Calculated properties

| Crystal | Symmetry | System | Method | Remark | Result | measured |
|---|---|---|---|---|---|---|
| tetragonal strontium hafnate | - | (100) surface plane, thickness t = 11.4 Å | DFT (PBEsol) | - | ionization energy 6.06 eV | - |
| InGa2N3 | P63/mcm | - | rev-vdW-DF2 | - | volume 17.2 Å³ per atom | - |
| MgZn₅Se₃Te₃ | P3m1, No. 156 | neutral hydrogen interstitial, cell size N_atoms = 36 | DFT (PBEsol) | doubtful | net spin moment of the cell 0.154 μB; largest spin moment on one atom 0.021 μB | - |
| WMoSeTe₃ | P3m1, No. 156 | - | DFT-LDA | - | computed widest gap near the Fermi level 0.611 eV; computed gap between filled and empty levels 0.611 eV | - |
| MgZn₂Cd₃O₆ | C2, No. 5 | - | DFT (PBEsol) | doubtful: the gap is so narrow that the bands may be inverted | hole mass (harmonic mean over directions) 0.215 m_e | - |
| TiZn | - | (110)-oriented slab, thickness of about 9 Å, with substitution of the outermost Zn by Al | DFT (PBEsol) | - | work function 4.66 eV | - |
| CsCl-type rubidium chloride | - | (110) surface plane, thickness t = 8.2 Å | DFT (PBEsol) | - | electron affinity 1.23 eV | RbCl (Fm-3m): electron affinity 0.5 eV (film, photoelectric yield with synchrotron radiation) |
| Al₂In₂PAs₃ | Pm, No. 6 | - | DFT (PBEsol) | - | mean distance from In to its 4 nearest neighbours 2.599 Å; mean distance from Al to its 4 nearest neighbours 2.445 Å | - |
| m-lithium zirconate | - | (010) surface plane, thickness t = 13.6 Å | r2SCAN meta-GGA | doubtful: it includes the strain energy of another functional's geometry | surface energy 2.56 J/m² | - |
| zircon-type yttrium arsenate | I4₁/amd, No. 141 | (110) surface plane, thickness t = 10.0 Å | HSE06@PBE | - | computed smallest direct gap 5.542 eV | - |
| Cd₈S₄Te₃Se | P3m1, No. 156 | - | PET-OMAD-S (machine-learned potential) | - | elastic constant C44 9.65 GPa; highest zone-centre vibration of the computed cell 266.7 cm⁻¹; energy of mixing from Cd2SSe and Cd2STe in the P3m1 structure 1.644 meV/atom; Poisson's ratio (Hill average) 0.382; longitudinal speed of sound in a polycrystal 3.493 km/s; transverse speed of sound in a polycrystal 1.529 km/s | - |
| RuNiGe₂ | P2₁/m, No. 11 | (001) surface plane, thickness t = 18.9 Å | r2SCAN meta-GGA | doubtful: it includes the strain energy of another functional's geometry | surface energy 1.65 J/m² | - |